DFT (PBEsol) predicts that a Sn atom occupying a Ti lattice site (Sn_Ti) (site 2 of 2) in ordered Zr0.5Ti0.5N in Cmmm (12.5% Sn) has a near-Fermi-level density of states (DOS, window half-width ≈ 0.4 eV) of 0.386 states/eV per atom.

DFT (PBE) gives the ordered NiGe0.5Si0.5 (010) surface in Pmc21 (11.2 Å film) (remark: doubtful: it includes the strain energy of another functional's geometry) a surface energy per unit area of 1.9 J/m^2.

r2SCAN+D3(BJ) predicts that a nanosheet of Sb3GaSe4Te2 in Cm (2 layers) (remark: doubtful) has a CBM depth below vacuum of 4.6 eV.

r2SCAN meta-GGA gives CuCrHfSe4 in P2/m a theoretical widest gap in the density of states around E_F of 0.210 eV and a theoretical energy of the lowest unoccupied state relative to the highest occupied state of 0.210 eV.

DFT (PBE) predicts that a Mg atom occupying an Ag lattice site (Mg_Ag) in LiAg3Cl4 in P-43m (16.7% Mg) has a theoretical widest gap in the density of states around E_F of 1.813 eV and a theoretical energy of the lowest unoccupied state relative to the highest occupied state of 0.000 eV.

HSE06 hybrid DFT predicts that a Se atom occupying a Cl lattice site (Se_Cl) in Cs2ReCl6 (cesium hexachlororhenate) in Fm-3m (1 in 24) (remark: doubtful) has a theoretical widest gap in the density of states around E_F of 1.065 eV.

DFT (PBE) predicts that a thin film exposing the (010) face of TaW (about 12 Å thick ({110} on the underlying cubic axes)) has a near-Fermi-level density of states (DOS, window half-width ≈ 0.2 eV) of 0.839 states/eV per atom.

DFT (PBEsol) gives Mn5Si3-type pentatantalum trisilicide a lattice parameter a of 7.467 Å and a lattice constant c of 5.222 Å. Experimentally, Ta5Si3 (P63/mcm) has a = 7.474 Å.

PBE+D3 predicts that ordered Sn0.5Ge0.5O2 in Cmmm has a theoretical direct band gap of 0.438 eV.

PBE0@PBE predicts that a nanosheet of 24H-cadmium(II) iodide (2 layers) has a theoretical band gap of 4.0 eV. When bulk CdI2 (phase not stated) is measured, the band gap is 3.5 eV.

PBE+D3(BJ) gives ordered SnSe1.25S0.75 in Cm an atomic volume of 24 Å³ per atom.

PBE+D3(BJ) gives a nanosheet of InSbSTe2 in R3m (2 layers) a mean nearest-neighbor separation of 2.849 Å, a thickness t measured between outermost atomic centres of 16.21 Å and a mean interlayer distance of 9.419 Å.

DFT (PBE) predicts that GaAlNAs in Pmc21 has a near-Fermi-level density of states (DOS, window half-width ≈ 0.4 eV) of 0.033 states/eV per atom.

HSE06+D3(BJ) gives GaAlO3 in R3m a theoretical direct band gap of 3.617 eV. When GaAlO3 (alloy, R-3c) is measured, the band gap is 6.45 eV (film, XPS energy-loss onset).

HSE06 hybrid DFT predicts that MgCdZn4O6 in P1 has a theoretical widest gap in the density of states around E_F of 2.349 eV and a theoretical energy of the lowest unoccupied state relative to the highest occupied state of 2.349 eV.

DFT (PBE) predicts that a nanosheet of ScAlSTe2 has a vacuum work function of 4.9 eV.

DFT-LDA predicts that a Cl atom occupying an O lattice site (Cl_O) (site 6 of 9) in rhombohedral tricalcium silicate (1 in 15) (remark: doubtful: it includes the strain energy of another functional's geometry) has a substitution energy of 5.1 eV.

PBE+D3(BJ) predicts that a nanosheet of WSSe in R3m (1 layer) (remark: doubtful) has an ionization potential (IP) of 5.7 eV.

DFT (PBE) gives ordered Ba0.5Sr0.5Pb in Pm a ρ of 6.637 g/cm³, a mean nearest-neighbor separation of 3.371 Å, a mean Ba–neighbor distance (9 nearest neighbors) of 3.787 Å and a mean Sr–neighbor distance (9 nearest neighbors) of 3.767 Å.

DFT (PBEsol) predicts that a neutral Zr-on-Co antisite (Zr_Co) (site 1 of 2) in Zr6Co7Al16 in Fm-3m (29-atom cell) (remark: doubtful) has a M_tot per cell of 0.874 μ_B.

DFT-LDA gives the neutral Te vacancy (V_Te) in WSeTe in P-6m2 (24-atom cell, from the pure elements) (remark: doubtful: it includes the strain energy of another functional's geometry) a formation energy E_f of 2.6 eV.

MACE-MPA-0 (machine-learned potential) predicts that the W2Mo (010) surface in Cmmm (19.1 Å film) has a surface energy per unit area of 3.7 J/m^2.

r2SCAN meta-GGA gives the Lu4IrCuZn2 (10-10) surface in R-3m (4.1 Å film) a vacuum work function of 3.2 eV.

DFT (PBE) predicts that a nanosheet of ZrSnS4 has a CBM depth below vacuum of 6.3 eV.

PET-OMAD-S (machine-learned potential) gives defect chalcopyrite CdIn2Se4 in I-4 a Voigt–Reuss–Hill shear modulus of 16.06 GPa, a VRH-averaged elastic modulus E of 40.55 GPa, an elastic stiffness constant C11 of 39.42 GPa, an elastic stiffness constant C12 of 20.48 GPa, an elastic stiffness constant C13 of 23.07 GPa and an elastic stiffness constant C33 of 44.87 GPa.

DFT-LDA gives GaAs (gallium(III) arsenide) a theoretical band gap of 0.5 eV. When it is measured, the band gap is 1.4 eV (zincblende).

DFT (PBE) gives the thortveitite-type cadmium pyrovanadate (110) surface (11.1 Å film) an ionization potential (IP) of 7.2 eV.

DFT (PBEsol) gives rhombohedral GeSe in R3m an atomic volume of 22 Å³ per atom. Experimentally, GeSe (Pnma) has a volume of 22.57 Å³/atom (diffraction).

DFT (PBEsol) gives the ordered Mg0.8Cd0.2O (010) surface in Immm (6.5 Å film) a theoretical direct band gap of 2.239 eV.

DFT (PBE) gives a thin film exposing the (101) face of AgIn2 (about 9 Å thick, with Au for the outermost In) a mean nearest-neighbor separation of 2.849 Å, a thickness t measured between outermost atomic centres of 6.580 Å and a distance from a substituted site to the nearest host atom in the film of 2.847 Å.

DFT (PBE) predicts that the TlInP2 (11-20) surface in R3m (8.5 Å film) has a mean nearest-neighbor separation of 2.575 Å, a slab thickness between the outermost nuclei of 7.024 Å and a smallest interatomic separation of 2.546 Å.

TPSS predicts that an In atom occupying a Pd lattice site (In_Pd) in PdNi in R-3m (25% In) has a near-Fermi-level density of states (DOS, window half-width ≈ 0.4 eV) of 1.157 states/eV per atom, a spin polarization near the Fermi level of -48.50 % and a largest local magnetic moment (spin contribution) of 0.573 μ_B.